Computed values

At the DFT-PBE level, TaC in F-43m shows a DOS at E_F of 0.352 states/eV per atom and a ⟨v_F⟩ of 7.064 10⁵ m/s. According to PW91+SOC, purple plague (Al2Au) has an atomic volume of 18.5 Å³/atom. As measured, Al2Au (Fm-3m) has a volume of 18.00 Å³/atom (diffraction). At the PET-OMAD-S (machine-learned potential) level, InGa2AlSb4 in Pmm2 (-2.4% biaxial strain in the (001) plane) shows an atomic volume of 29.4 Å³/atom. At the PBE+D3(BJ) level, rhombohedral BiSbSeTe2 in R3m ((0001) plane strained biaxially by +0.75%) (remark: without LO-TO splitting) shows a highest-frequency Γ mode without LO–TO splitting of 168 cm^-1.